Calculated properties

Formula, Space group, System, Theory, Remark, Result, measured
In2Ga3AsN4, P1, -, PBEsol, doubtful: the gap is so narrow that the bands may be inverted, mean electron mass 0.03 electron masses, -
HfZr₂S₆, #164, "neutral zirconium-on-hafnium antisite defect, 36-atom supercell, elemental reference states", PET-OMat-S (machine-learned potential), -, defect formation energy -0.1 eV, -
Zr₅Te₄, #87, "(110) surface, 15.2 Å thick", r2SCAN, -, mean distance to the nearest neighbour 2.927 Å; distance between the film's outermost nuclei 12.81 Å; shortest distance between two atoms 2.899 Å, -
Fe₃CoPdNi, #38, -, PBE, -, density of states within about 0.4 eV of the Fermi level 0.923 states/eV per atom; spin polarisation near the Fermi level -55.33 %; largest spin moment on one atom 2.854 μB, -
CsCl-type CoSi, -, "(110) surface, 7.8 Å thick", PBE, doubtful, work function 4.9 eV, CoSi (P213): work function 4.87 eV (polycrystal)
Zr₂TaC₂N, #139, "substitutional tungsten impurity at the zirconium site, 1 out of 10", AM05, doubtful: it includes the strain energy of another functional's geometry, substitution energy 2.1 eV, -
MgHgSe₂, #160, "substitutional arsenic impurity at the selenium site (next to 1 Hg and 3 Mg), doped with 7.14% arsenic", PBE, -, lattice constant a 4.336 Å; lattice constant c 21.19 Å; mean distance from the doped site to its 4 nearest neighbours 2.583 Å; change in volume per atom -0.119 %, -
InAlN2, Pmn21, -, SevenNet-0 (machine-learned potential), -, volume 13 Å³ per atom, -
Ta₃CN₂, #155, -, r2SCAN, -, density of states within about 0.4 eV of the Fermi level 0.418 states/eV per atom; highest zone-centre vibration of the computed cell 638.0 cm⁻¹; energy of mixing from TaN and TaC in the P-6m2 structure -27.11 meV/atom, -
CoCu2, -, "(0001) film, about 13 Å thick ({111} on the underlying cubic axes), with Ag for the outermost Cu", LDA, -, density of states within about 0.2 eV of the Fermi level 0.907 states/eV per atom; spin polarisation near the Fermi level -63.63 %; largest spin moment on one atom 1.615 μB, -
LaLuO₃, -, "film, in (112̄0) orientation,, ~8 Å thick, indexed on the ordered crystal's axes, outermost La replaced by Y", HSE06@PBE, -, electron affinity 1.5 eV, -
Y₂Bi₂Se₃Te₃, #8, "atomically thin sheet, 2 layers thick", r2SCAN+rVV10, doubtful, electron affinity 3.6 eV, -
SrCl₂, #58, "(010) surface, 13.3 Å thick", PBEsol, -, electron affinity 2.5 eV, -
TiSi₃O₈, #10, "neutral silicon-site vacancy (site 1 of 2), cell size N_atoms = 48", r2SCAN, "doubtful: the moment doesn't fit the electron count, so bands are partly filled on this k-mesh", net spin moment of the cell 3.871 μB; largest spin moment on one atom 0.390 μB, -
hcp Ni, P63/mmc, "(0001) surface, 16.1 Å film", CHGNet 0.3.0 (machine-learned potential), -, surface energy 1.7 J/m², "Ni (Fm-3m): mean surface energy 1.94 J/m² (at melting point, in vacuum, zero creep)"
Zr₃TiC₄, #221, "neutral zirconium-site vacancy, cell size N_atoms = 32", r2SCAN, -, mean outward shift of the defect site's first shell of neighbours 0.085 Å; largest shift of a host atom 0.103 Å, -
α-GeTe, -, "(112̄0) surface, 6.3 Å thick", PBE, -, mean distance to the nearest neighbour 2.692 Å; distance between the film's outermost nuclei 4.082 Å; shortest distance between two atoms 2.573 Å, -
HgZnBiBr, #156, "(112̄0) surface, 9.4 Å thick", PBE, -, surface energy 0.1 J/m², -
Cd2Zn8S8TeSe, Pm, -, LDA, doubtful: it includes the strain energy of another functional's geometry, energy of formation -0.8 eV per atom, -
LaTiGe₂, #63, "(001) surface, 4.1 Å thick", LDA, -, work function 3.4 eV, -
CoFe, #221, "(110) surface, 5.9 Å thick", r2SCAN, doubtful: it includes the strain energy of another functional's geometry, surface energy 2.7 J/m², -
zinc-blende GaSb, F-43m, "Sn substituting for Sb, 1 in 16", PBE, -, lattice constant a 6.220 Å; mean distance from the doped site to its 4 nearest neighbours 2.658 Å; change in volume per atom -0.041 %, -
SnPtS₂Te₂, -, atomically thin sheet, HSEsol, "doubtful: the step to a band edge, which was taken from another method's bands, may not hold here", work function 4.8 eV, -
KRbSn2O3, R-3m, "neutral Rb vacancy, 28-atom cell", LDA, -, computed widest gap near the Fermi level 1.008 eV; computed gap between filled and empty levels 0.000 eV, -
Li2Mg3As2Se, P4/mmm, "Sb substituting for Mg (9-fold site), 8.33% Sb", r2SCAN, -, density of states within about 0.4 eV of the Fermi level 0.186 states/eV per atom, -
As2Te3, C2/m, "S substituting for Te (site 2 of 3), 1 in 18", MACE-MPA-0+D3(BJ) (machine-learned potential), -, substitution energy -0.2 eV, -
Gd₂LuScO₆, #14, -, SevenNet-l3i5 (machine-learned potential), -, energy of formation -3.5 eV per atom, -
fluorite CdF₂, -, "(110) surface, 21.0 Å thick", PBEsol, -, computed smallest direct gap 2.996 eV, bulk CdF2 (Fm-3m): smallest direct gap 8.7 eV
InBSb₂, #115, -, WC, -, density of states within about 0.4 eV of the Fermi level 0.179 states/eV per atom, -
Ge3Si, P3m1, "(11-20) surface, 8.0 Å film, hydrogen-capped", HSE06, -, computed smallest direct gap 2.361 eV, -
CoTi, Pm-3m, -, PBEsol, -, volume 13 Å³ per atom, -
FeCo3, P-6m2, "(11-20) surface, 3.7 Å film", CHGNet 0.3.0 (machine-learned potential), -, surface energy 1.8 J/m², -